Computed values

crystal; symmetry; system; theory; remark; result; measured
WMoO6; Amm2; -; DFT-PBE; -; theoretical Eg^dir 1.596 eV; -
trigonal lithium hexafluorozirconate; -; -; PBE0@PBE; -; theoretical Eg^dir 10.44 eV; -
NbO5Ta; Pmc21, #26; biaxial ε∥ = -1.2%, (010) plane; DFT-PBEsol; -; low-frequency dielectric constant 15; -
platinum(IV) sulfide; -; 2D form; SevenNet-l3i5 (machine-learned potential); -; mean in-plane stiffness (2D Young's modulus) 57.63 N/m; -
Sr2WO5; Pnma; -; PBE0@PBE; -; theoretical bandgap energy 5.2 eV; Sr2WO5 (Pna21): band gap 4.0 eV (powder, UV-vis diffuse reflectance)
Ga4TeSe3; P-3m1; P-3m1 order with 17% unlike pairs; rev-vdW-DF2; -; formation energy per atom -0.5 eV per atom; -
Zn2InAl3O8; R-3m; -; DFT-PBE; -; effective mass of electrons 0.28 mₑ; -
Cd2MgS2Se; P3m1, #156; biaxial ε∥ = -2.4%, (11-20) plane; MACE-MPA-0 (machine-learned potential); -; atomic volume 26 Å^3/atom; -
WS2; P63/mmc; +3.6% biaxial strain in the (0001) plane; DFT-r2SCAN; -; theoretical bandgap energy 0.6 eV; unstrained WS2 (P63/mmc): band gap 1.38 eV
CdS3Zn2; P3m1, #156; -1.2% uniaxial strain parallel to [1-100]; HSE06@PBE; -; theoretical bandgap energy 2.4 eV; -
HfO8Sn3; Cmmm, #65; -; GW (G0W0 from PBE); -; theoretical bandgap energy 3.0 eV; -
O9Pb3Sn2Zr; Pmm2, #25; under biaxial strain of +1% in the (001) plane, other dimensions fixed; DFT-r2SCAN; -; effective mass of electrons 0.39 mₑ; -
Fe2PtNi; Cmmm; -2% biaxial strain in the (010) plane; MACE-MPA-0 (machine-learned potential); -; atomic volume 13 Å^3/atom; -
lutetium scandate; R3m, #160; -; MACE-MPA-0 (machine-learned potential); -; formation energy per atom -3.7 eV per atom; -
Li2CuO2; C2/c; -1% uniaxial strain along [100]; DFT (LDA); -; "unit-cell edge length a 4.661 Å; b 8.995 Å; lattice constant c 4.647 Å; mass per unit volume 3.809 g/cm3; mean nearest-neighbour (NN) spacing 1.862 Å; shortest Cu nearest-neighbour distance 1.814 Å"; unstrained Li2CuO2 (Immm): density 3.68 g/cm³ (single crystal, X-ray diffraction)
titanium orthosilicate; Cmmm, #65; -2.25% [100] uniaxial strain, lateral dimensions fixed; DFT-PBE; doubtful; low-frequency dielectric constant 55; Ti0.5Si0.5O2 (alloy): static permittivity 23 (sol-gel film calcined at 600 C, 0.5 kHz to 13 MHz, approximate)
Sc2In2GaN5; R3m; -; PET-OMat-S+D3(BJ) (machine-learned potential); -; "Voigt–Reuss–Hill shear modulus 98.13 GPa; Young's modulus (Voigt–Reuss–Hill average) 250.8 GPa; elastic constant C11 348.9 GPa; elastic constant C12 132.6 GPa; elastic constant C13 96.91 GPa; elastic constant C33 344.4 GPa"; -
ordered LiTa0.5Nb0.5O3; R3, #146; ordering with R3 symmetry, 60% of pairs unlike; HSE06@PBE; -; theoretical bandgap energy 4.3 eV; -
ordered Ta0.75Nb0.25NO; Cm, #8; -; DFT-PBE; doubtful; effective mass of electrons 1.52 mₑ; -
W3Mo; P2/m; +1.5% uniaxial strain along [100]; DFT (LDA); -; atomic volume 15 Å^3/atom; -
Ag3Cu3In2; Pm, #6; -; PET-OMat-S (machine-learned potential); -; frequency of the lowest Γ-point optical mode (negative values denote imaginary frequencies) 59.26 cm-1; -
CPtSiSn; P3m1, #156; at p = 12 GPa; DFT-PBEsol; -; DOS near EF (about ±0.2 eV) 0.261 states/eV per atom; -
CO2; P3221; at 10 GPa; DFT-PBEsol; -; volume strain εV -4.639 %; -
CoRu; Pm-3m, #221; -; WC; -; magnetic moment per atom 0.8 μB per atom; -
ordered ZnSnP1.5As0.5; C2, #5; under biaxial strain of +2% in the (010) plane, other dimensions fixed; PBEsol+U; -; mh* (harmonic average over directions) 0.120 mₑ; -
ordered GaSe0.75S0.25; P3m1, #156; biaxial ε∥ = -3.6%, (0001) plane; SevenNet-l3i5+D3(BJ) (machine-learned potential); without LO-TO splitting; highest optical phonon frequency at Γ 322 cm-1; unstrained GaSe0.75S0.25 (alloy, P-6m2): highest zone-centre phonon 324.9 cm⁻¹ (300 K, Raman scattering)
BCu2GaS4; I-4, #82; -; DFT-PBEsol; -; "mass per unit volume 4.371 g/cm3; mean nearest-neighbour (NN) spacing 2.064 Å; unit-cell edge length a 5.094 Å; lattice constant c 9.835 Å; mean bond length between the B site and its 4 nearest neighbours 1.938 Å"; -
GeO6SiSn; P2, #3; -; DFT (LDA); doubtful: it includes the strain energy of another functional's geometry; formation energy per atom -2.1 eV per atom; -
PdNi3Ge2Si2; Pm; -; DFT-r2SCAN; -; atomic volume 13 Å^3/atom; -
CPbSiSn; P3m1, #156; at p = 3 GPa; rev-vdW-DF2; -; atomic volume 20 Å^3/atom; -
Zr4Co7Ge6; Im-3m; +1.6% biaxial strain in the (001) plane, other dimensions held; DFT-PBEsol; -; theoretical bandgap energy 0.0 eV; -
CoO6Sr2Te; I4/m, #87; -; PET-OMat-S (machine-learned potential); -; atomic volume 13 Å^3/atom; -